{"compound": "PbZnSeTe", "space_group": "R3m", "method": "PET-OMat-S (machine-learned potential)", "V/N [Å3/atom]": 29}
{"compound": "CuGaBr4", "system": "nanosheet, under an in-plane biaxial strain of +4%", "method": "DFT (PBEsol)", "E(ε) − E(0) [meV/atom]": 17.97, "average in-plane stress (tensile positive) [N/m]": 1.674}
{"compound": "rock salt LaAs", "space_group": "Fm-3m, #225", "system": "(001)-plane biaxial strain: +1.5%", "method": "SevenNet-l3i5 (machine-learned potential)", "lowest zone-center optical phonon frequency (negative if imaginary) [cm^-1]": 81.71}
{"compound": "ZrO2", "space_group": "Pca21", "system": "-1% biaxial strain in the (001) plane", "method": "DFT (PBEsol)", "remark": "doubtful", "CBM effective mass [mₑ]": 1.21}
{"compound": "MnRuP2", "space_group": "P21/m, #11", "method": "PET-MAD-S 1.6 (machine-learned potential)", "V/N [Å3/atom]": 12}
{"compound": "Cu2TeBr2", "space_group": "Pmmm, #47", "method": "DFT-LDA", "computed electronic band gap [eV]": 0.0}
{"compound": "infinite-layer CaFeO2", "space_group": "P4/mmm, #123", "method": "r2SCAN meta-GGA", "V/N [Å3/atom]": 12, "experimental value": "volume 12.69 Å³/atom (diffraction)"}
{"compound": "HfSnO4", "space_group": "P-4m2, #115", "method": "DFT (PBEsol)", "CBM effective mass [mₑ]": 0.29}
{"compound": "CrP", "space_group": "Fm-3m, #225", "method": "MACE-MPA-0 (machine-learned potential)", "V/N [Å3/atom]": 13, "experimental value": "CrP (Pnma): volume 12.47 Å³/atom (diffraction)"}
{"compound": "MnSe", "space_group": "P63/mmc", "method": "r2SCAN meta-GGA", "remark": "not the ground state; doubtful: it relaxed to a cell whose proportions differ from the given one's by over 8%", "largest single-site spin moment (m_max) [Bohr magnetons]": 4.498}
{"compound": "Rb2SnF6", "space_group": "Fm-3m, #225", "method": "DFT (PBEsol)", "V/N [Å3/atom]": 19}
{"compound": "rock-salt YTe", "space_group": "Fm-3m", "method": "PBEsol+SOC", "DOS within ~0.2 eV of EF [states/eV per atom]": 0.583, "Fermi-surface average of vF [10⁵ m/s]": 7.720}
{"compound": "CrFeCuIn", "space_group": "P4mm, #99", "method": "SevenNet-l3i5 (machine-learned potential)", "remark": "not the ground state; without LO-TO splitting", "top zone-centre optical mode [cm^-1]": 236}
{"compound": "ordered W0.5Mo0.5VO5", "space_group": "P-4, #81", "method": "HSE06 hybrid DFT", "computed electronic band gap [eV]": 2.7}
{"compound": "orthorhombic tridymite (SiO2)", "space_group": "C2221", "system": "+4.5% uniaxial strain along [010]", "method": "DFT (PBEsol)", "remark": "doubtful", "direction-averaged hole mass mh (harmonic mean) [mₑ]": 2.144}
{"compound": "ordered Ga0.2Al0.8P", "space_group": "Imm2, #44", "system": "P = 0.5 GPa", "method": "DFT (PBEsol)", "V/N [Å3/atom]": 20}
{"compound": "FeMgO2", "space_group": "C2/m, #12", "method": "DFT (PBEsol)", "remark": "not the ground state; doubtful", "DOS within ~0.4 eV of EF [states/eV per atom]": 0.589}
{"compound": "Sb5GaN4As2", "space_group": "P31m, #157", "system": "constrained to the In5GaN4As2 lattice", "method": "BLYP", "DOS within ~0.4 eV of EF [states/eV per atom]": 0.443}
{"compound": "HfMn6Sn6", "space_group": "P6/mmm, #191", "system": "(0001)-plane biaxial strain: -1.5%", "method": "DFT (PBE)", "computed electronic band gap [eV]": 0.0}
{"compound": "BVGe2", "space_group": "R3m, #160", "method": "WC", "remark": "not the ground state", "net magnetic moment μ [μB/atom]": 0.8}
{"compound": "AlB2-type HfB2", "method": "DFT (PBEsol)", "lowest zone-center optical phonon frequency (negative if imaginary) [cm^-1]": 450.8}
{"compound": "BaPbHf2O6", "space_group": "P4/mmm, #123", "method": "HSEsol", "computed smallest valence-to-conduction band gap at the same k-point [eV]": 4.692}
{"compound": "NiCu5Al2", "space_group": "R-3m, #166", "method": "DFT (PBEsol)", "V/N [Å3/atom]": 12}
{"compound": "GaAlN2", "space_group": "Pmn21", "method": "DFT-LDA", "V/N [Å3/atom]": 11}
{"compound": "ordered Hf0.25Ti0.75Si", "space_group": "Pmmm, #47", "system": "uniaxial strain ε = +1% along [010]", "method": "DFT (PBEsol)", "cell parameter a [Å]": 3.667, "cell length b [Å]": 4.277, "c lattice constant [Å]": 7.601, "ρ_calc [g/cm3]": 6.051, "nearest-neighbor distance averaged over all atoms [Å]": 2.621, "minimum distance from Si to its nearest neighbors [Å]": 2.591}
{"compound": "CoAuSn8", "space_group": "C222, #21", "method": "SevenNet-0 (machine-learned potential)", "VRH shear modulus G [GPa]": 9.34, "Hill-averaged Young's modulus [GPa]": 26.43, "Poisson's ratio (Voigt–Reuss–Hill average)": 0.414, "polycrystalline longitudinal sound velocity [km s⁻¹]": 2.804, "transverse sound velocity vt of the polycrystalline aggregate [km s⁻¹]": 1.072, "θD from the mean sound velocity [K]": 124.4}
{"compound": "ordered CrHf0.5Ti0.5N2", "space_group": "P2/m, #10", "system": "+3.6% [100]/[010] shear strain", "method": "WC", "computed electronic band gap [eV]": 0.0}
{"compound": "InTe", "space_group": "I4/mcm, #140", "system": "+3% (001) biaxial strain, out-of-plane dimension fixed", "method": "SevenNet-l3i5 (machine-learned potential)", "E(ε) − E(0) [meV/atom]": 5.929, "half-trace of the in-plane stress tensor (compression negative) [GPa]": 0.853}
{"compound": "ordered Al0.75In0.25", "space_group": "I4/mmm, #139", "method": "DFT (PBEsol)", "V/N [Å3/atom]": 19}
{"compound": "ZrMoSi", "space_group": "P-62m, #189", "method": "DFT (PBEsol)", "formation energy from the elements [eV atom⁻¹]": -0.7}
{"compound": "ordered SnS1.75Te0.25", "space_group": "R3m, #160", "method": "HSE06 hybrid DFT", "computed smallest valence-to-conduction band gap at the same k-point [eV]": 0.945}
{"compound": "famatinite-type Cu3AsSe4", "system": "(001)-plane biaxial strain: +2%", "method": "r2SCAN meta-GGA", "V/N [Å3/atom]": 22}